Calculated properties

Crystal & Space group & lab value & Theory & Bulk elastic modulus [GPa] \\
\hline
La$_{2}$Ti$_{3}$O$_{9}$ & C2/m, no. 12 & - & r²SCAN+rVV10 & 206 \\
Nb$_{2}$N$_{3}$ & Pnma, no. 62 & bulk modulus 300 GPa (compression in a diamond anvil cell) & r2SCAN & 327 \\
Ba$_{4}$La$_{2}$Cu$_{4}$Ta$_{2}$O$_{17}$ & P4/mmm, no. 123 & - & r2SCAN & 150 \\
SrLa$_{2}$Ga$_{2}$ZrN$_{6}$ & Cc, no. 9 & - & r²SCAN+rVV10 & 93 \\
Mg$_{2}$RhPd & Fm$\bar{3}$m, no. 225 & - & r2SCAN & 118 \\
Zr$_{26}$N$_{27}$ & Fm$\bar{3}$m, no. 225 & - & r2SCAN & 255 \\
BaHgSe$_{2}$ & Pnma, no. 62 & - & r2SCAN & 27 \\
Mo$_{3}$NH$_{3}$ & P$\bar{3}$m1, no. 164 & - & r2SCAN & 255 \\